SOGGA run on hexagonal Cl1 Hg4 I1 N2 (#194) finished: Hg2NCl–Hg2NI mixing energy (P63/mmc endmembers as reference) = -4.460 meV/atom
r2SCAN run on C15 TiCr2, Be at the Cr position (Be_Cr), 1 in 16 finished: a-axis lattice constant = 6.804 Å, avg. dopant–NN distance (6 neighbors) = 2.399 Å, change in average atomic volume = -0.820 %
r2SCAN run on monoclinic Ag1 Br2 I1 (#12), Zn at the Ag position (Zn_Ag), 1 in 8 finished: energy of substitution = -0.39 eV
PBEsol+U run on LaCuO3 (R-3c), Ca substituting for La, 1 in 8 finished: electronic DOS in a window of about ±0.4 eV centered on the Fermi energy = 0.265 states/eV per atom
DD-r2SCANH run on tetragonal Al4 N5 Sc1 (#119), neutral Al-site vacancy (V_Al) (site 1 of 2), 50-atom cell finished: calculated energy of the lowest unoccupied state relative to the highest occupied state = 1.430 eV, net μ_spin per cell = 3 μB, largest local spin magnetic moment μ_spin = 0.665 μB
r2SCAN run on rhombohedral Ge1 Pd3 Sr2 (#166), neutral Ge-site vacancy (V_Ge), 24-atom cell, from the pure elements finished: formation energy = 2.29 eV
PBEsol run on cubic Cl6 Cs2 Mn1 Tl1 (#225), neutral antisite Tl on the Cs sublattice (Tl_Cs), 40-atom cell, from the pure elements finished: formation energy = 2.59 eV
r2SCAN run on tetragonal Hf1 Sb1 Y1 (#129), neutral antisite Y on the Hf sublattice (Y_Hf), 24-atom cell, from the pure elements finished: formation energy = 0.01 eV
r2SCAN run on trigonal ditantalum nitride (#162), Cr at the Ta position (Cr_Ta), 1 in 18 finished: electronic DOS in a window of about ±0.4 eV centered on the Fermi energy = 0.372 states/eV per atom, spin polarization near E_F = 15.29 %, net μ_spin per cell = 2.2 μB, largest local spin magnetic moment μ_spin = 2.245 μB
vdW-DF-cx run on V2MoO6 (P42/mnm), (101) surface, 8.1 Å film (remark: doubtful: it includes the strain energy of another functional's geometry) finished: surface energy σ = 1.32 J/m²
r2SCAN run on Ag1 In1 S3 Ti1, (010) surface slab, about 8 Å thick (on the ordered crystal's own axes), with Hg for the outermost In finished: electronic DOS in a window of about ±0.2 eV centered on the Fermi energy = 0.332 states/eV per atom
optB88-vdW run on orthorhombic Ca2 Zn3 (#71), Al at the Zn position (Al_Zn) (site 1 of 2), 4.76% Al finished: electronic DOS in a window of about ±0.4 eV centered on the Fermi energy = 0.560 states/eV per atom
HSE06+D3 run on Lu2CAt2 (P-3m1) finished: calculated E_g^dir = 1.779 eV
PBEsol run on hexagonal Au1 C2 Ga1 Ti4 (#187), Sn at the Ga position (Sn_Ga), 1 in 4 finished: electronic DOS in a window of about ±0.4 eV centered on the Fermi energy = 0.563 states/eV per atom
r2SCAN run on tetragonal Mg3 Pd4 Zr1 (#123), neutral Mg-site vacancy (V_Mg) (14-fold site), 32-atom cell finished: electronic DOS in a window of about ±0.4 eV centered on the Fermi energy = 0.484 states/eV per atom
LDA run on triclinic Na1 O4 S1 (#2), (001) face, 11.5 Å film finished: ionization potential = 7.17 eV
r2SCAN run on tetragonal Al1 Ca2 Zn7 (#115), Sc at the Ca position (Sc_Ca), 1 in 8 finished: a-axis lattice constant = 4.090 Å, c-axis length = 10.96 Å, avg. dopant–NN distance (16 neighbors) = 3.238 Å, change in average atomic volume = -1.485 %
HISS run on CrPd4 (I4/m), (110) surface, 12.9 Å film (remark: not the ground state) finished: electronic DOS in a window of about ±0.2 eV centered on the Fermi energy = 0.306 states/eV per atom, spin polarization near E_F = -23.41 %, largest local spin magnetic moment μ_spin = 3.622 μB
HSE06 run on orthorhombic barium peroxide (#64) (remark: doubtful: it includes the strain energy of another functional's geometry) finished: ΔE_f = -1.91 eV/atom; vs expt.: BaO2 (I4/mmm): formation enthalpy -634.2 kJ/mol, or -2.191 eV/atom (298 K, Kubaschewski thermochemical tables)
LDA run on orthorhombic Ag2 Bi1 O3 (#34) (remark: doubtful: it includes the strain energy of another functional's geometry) finished: ΔE_f = -0.74 eV/atom
LDA run on hexagonal Al1 C2 Mg1 V4 (#187), neutral antisite Al on the vanadium sublattice (Al_V) (site 1 of 2), 32-atom cell, from the pure elements (remark: doubtful: it includes the strain energy of another functional's geometry) finished: formation energy = 1.52 eV
PBEsol run on hexagonal Ca1 I1 N1 Sr1 (#186), neutral I-site vacancy (V_I), 32-atom cell (remark: doubtful: the moment doesn't fit the electron count, so bands are partly filled on this k-mesh) finished: calculated widest gap in the density of states around E_F = 0.992 eV, calculated energy of the lowest unoccupied state relative to the highest occupied state = 0.000 eV
LDA run on orthorhombic calcium orthostannate (#55), (100) face, 14.3 Å film finished: E_vac − E_CBM = 4.14 eV
r2SCAN run on trigonal Ba3 O9 Pt2 Sr1 (#164), Ca at the Ba position (Ca_Ba) (9-fold site), 1 in 6 finished: electronic DOS in a window of about ±0.4 eV centered on the Fermi energy = 0.661 states/eV per atom